DFT results

| Formula | Space group | System | lab value | Method | Remark | Result |
|---|---|---|---|---|---|---|
| Heusler VMn2Al | Fm-3m, cubic | - | ordered moment = 1.5 μB (for Mn, give or take 0.3, by neutron diffraction) | WC | doubtful | DOS within ~0.2 eV of EF 0.713 states/eV per atom; mean Fermi velocity ⟨vF⟩ 2.258 10⁵ m/s; DOS spin polarization near EF -90.68 %; max. atomic spin moment ms 1.310 Bohr magnetons |
| lithium hexafluoroplatinate(IV) | P4_2/mnm, tetragonal | under biaxial strain of +1% in the (001) plane | unstrained Li2PtF6 (P42/mnm): volume = 10.93 Å³/atom (150 K, diffraction) | PET-OMAD-S (machine-learned potential) | - | average volume per atom 11.1 Å³/atom |
| B2 cobalt aluminide | - | - | - | r2SCAN meta-GGA | - | average volume per atom 11.3 Å³/atom |
| rock-salt AgCl | Fm-3m | +3% uniaxial strain along [001] | unstrained AgCl (Fm-3m): volume = 21.33 Å³/atom (diffraction) | PET-MAD-S 1.6 (machine-learned potential) | - | average volume per atom 21.7 Å³/atom |